Simulation summary

Within MACE-MPA-0 (machine-learned potential), Pd$_8$PI (P$\bar{4}$) is found to have a volume per atom of 16.6 Å^3/atom.

Within EAM (force field), Re (P63/mmc) is found to have a volume per atom of 14.8 Å^3/atom.

Within DFT (PBE), NiCo$_3$Ta$_8$ (P422) is found to have a volume per atom of 15.6 Å^3/atom.

Within DFT (PBEsol), Ti$_3$CN$_2$ (I4/mmm) is found to have a volume per atom of 9.5 Å^3/atom.

Within DFT (r2SCAN), AlInScY$_2$N$_5$ (Imm2) is found to have a volume per atom of 12.5 Å^3/atom.

PbCdPt (F$\bar{4}$3m) was studied in DFT (PBEsol), where its volume per atom equals 23.0 Å^3/atom.

Within DFT (PBE), AlInS$_3$ (R3c) is found to have a volume per atom of 19.9 Å^3/atom.

Within PET-OMat-S (machine-learned potential), brezinaite (Cr3S4) (C2/m) is found to have a volume per atom of 16.5 Å^3/atom. In the lab, it shows a volume of 15.71 Å³/atom (diffraction).

ScNbO4 (Cmc21) was studied in DFT (PBE), where its volume per atom equals 13.1 Å^3/atom.

Hf$_2$AlRbO$_6$ (P4/mmm) was studied in DFT (LDA), where its volume per atom equals 13.8 Å^3/atom.

Fe$_2$Ru (Fmmm) was studied in DFT (PBE), where its volume per atom equals 12.8 Å^3/atom.

Within DFT (PBE), PbMg$_3$Ca$_4$Ge$_4$ (P$\bar{4}$3m) is found to have a volume per atom of 27.3 Å^3/atom.

Si$_2$GeO$_6$ (C2) was studied in MACE-MPA-0+D3(BJ) (machine-learned potential), where its volume per atom equals 13.0 Å^3/atom.

Within DFT (PBE), AlGaO$_3$ (R$\bar{3}$c) is found to have a volume per atom of 9.5 Å^3/atom.

Within DFT (PBE), GeS (R3m) is found to have a volume per atom of 20.9 Å^3/atom. Experimentally, GeS (Pnma) has a volume of 20.48 Å³/atom (diffraction).

Li$_2$NbTi (P4/mmm) was studied in DFT (PBEsol), where its volume per atom equals 14.9 Å^3/atom.

Within DFT (PBE), VCrO$_4$ (I4$_1$md) is found to have a volume per atom of 9.9 Å^3/atom. In the lab, VCrO4 (Cmcm) shows a volume of 11.38 Å³/atom (diffraction).

Zn$_3$MgCd$_2$O$_6$ (P1) was studied in DFT (r2SCAN), where its volume per atom equals 13.3 Å^3/atom.

Within MACE-MPA-0+D3(BJ) (machine-learned potential), Ga2TeSe (Cm) is found to have a volume per atom of 26.9 Å^3/atom.

InTe (P6$_3$/mmc) was studied in PET-MAD-S 1.6+D3(BJ) (machine-learned potential), where its volume per atom equals 35.4 Å^3/atom. In experiments on InTe (Fm-3m), the volume is 29.22 Å³/atom (diffraction).

chalcopyrite AlLiTe$_2$ was studied in PET-OMat-S (machine-learned potential), where its volume per atom equals 30.7 Å^3/atom.

orthorhombic tridymite (SiO$_2$) (C222$_1$) was studied in SevenNet-0+D3(BJ) (machine-learned potential), where its volume per atom equals 14.6 Å^3/atom. When SiO2 (C2221) is measured, the volume is 15.08 Å³/atom (diffraction).

Ir$_3$Co (Pm$\bar{3}$m) was studied in DFT (PBE), where its volume per atom equals 13.6 Å^3/atom.

Within PBE+D3(BJ), W$_3$S$_4$Se$_2$ (Cm) is found to have a volume per atom of 18.2 Å^3/atom.

Within r2SCAN+rVV10, GeBi$_2$Te$_4$ (R$\bar{3}$m) is found to have a volume per atom of 32.5 Å^3/atom. Measurements on GeBi2Te4 (R-3m) find a volume of 29.61 Å³/atom (diffraction).

Within DFT (PBE), SnSi$_4$Ge$_4$C (Cm) is found to have a volume per atom of 20.2 Å^3/atom.

VY$_2$PO$_8$ (I$\bar{4}$m2) was studied in LDA+U, where its volume per atom equals 12.1 Å^3/atom.

vacancy-ordered double perovskite SnRb$_2$Cl$_6$ was studied in PET-MAD-S 1.6+D3(BJ) (machine-learned potential), where its volume per atom equals 28.1 Å^3/atom. Experiment gives it a volume of 28.94 Å³/atom (diffraction).

Within DFT (PBEsol), HfN (P6$_3$/mmc) is found to have a volume per atom of 11.4 Å^3/atom. Measurements on HfN (Fm-3m) find a volume of 11.53 Å³/atom (diffraction).

Within DFT (PBEsol), In$_3$NPAs (P3m1) is found to have a volume per atom of 22.7 Å^3/atom.

WPO$_5$ (P4/nmm) was studied in DFT (r2SCAN), where its volume per atom equals 11.4 Å^3/atom. Measurements on WPO5 (Pna21) find a volume of 13.67 Å³/atom (diffraction).

Al$_3$PtIr (P3m1) was studied in DFT (PBE), where its volume per atom equals 16.1 Å^3/atom.